{"formula": "Ga4AlPAs4", "sg": "No. 160", "xc": "PBEsol", "directionally averaged hole effective mass (harmonic mean) [m₀]": 0.125}
{"formula": "C2H9N4O4P", "sg": "No. 9", "xc": "rVV10", "remark": "doubtful", "directionally averaged hole effective mass (harmonic mean) [m₀]": 5.230}
{"formula": "3R-MoSe2", "sg": "R3m", "case": "+2% uniaxial strain along [0001], other dimensions held", "measured": "MoSe2 (P63/mmc): hole mass 0.6 m_e (monolayer, 80 K, micro-ARPES)", "xc": "rev-vdW-DF2", "directionally averaged hole effective mass (harmonic mean) [m₀]": 1.048, "strain energy [meV/atom]": 0.794, "stress along the uniaxial loading direction (positive for tension) [GPa]": 0.741}
{"formula": "PtSrP6", "sg": "No. 12", "xc": "GLLB-SC", "remark": "doubtful", "directionally averaged hole effective mass (harmonic mean) [m₀]": 0.399}
{"formula": "ordered Sc0.75In0.25N", "sg": "No. 15", "case": "-1.5% biaxial strain in the (001) plane", "xc": "r²SCAN", "directionally averaged hole effective mass (harmonic mean) [m₀]": 0.618, "strain energy [meV/atom]": 8.451, "average in-plane stress (tensile positive) [GPa]": -7.473}
{"formula": "CO2 phase III", "xc": "LMBJ", "directionally averaged hole effective mass (harmonic mean) [m₀]": 5.234}
{"formula": "LiGeBiS3", "sg": "No. 156", "xc": "PBEsol", "directionally averaged hole effective mass (harmonic mean) [m₀]": 1.144, "arithmetic mean of the Voigt and Reuss shear moduli [GPa]": 28.31, "polycrystalline Young's modulus (Hill) [GPa]": 71.41, "C11 [GPa]": 100.1, "C12 [GPa]": 33.35}
{"formula": "Bi2Ba4S", "sg": "No. 139", "case": "at 4.5 GPa", "xc": "PBEsol", "remark": "doubtful: the gap is so narrow that the bands may be inverted", "directionally averaged hole effective mass (harmonic mean) [m₀]": 0.408}
{"formula": "Al2IrCoBe8", "sg": "No. 115", "case": "at 6 GPa", "xc": "TASK", "directionally averaged hole effective mass (harmonic mean) [m₀]": 0.284, "median of the energy distribution of optical transitions [eV]": 3.457}
{"formula": "Ag3P11", "sg": "No. 8", "case": "at 3 GPa", "xc": "r²SCAN", "directionally averaged hole effective mass (harmonic mean) [m₀]": 0.334}
{"formula": "Sn3CdMg2O6", "sg": "No. 8", "case": "+2.25% shear strain between [100] and [010]", "xc": "rev-vdW-DF2", "remark": "doubtful", "directionally averaged hole effective mass (harmonic mean) [m₀]": 0.834}
{"formula": "rhombohedral AlLaO3", "xc": "MGGAC", "directionally averaged hole effective mass (harmonic mean) [m₀]": 1.644}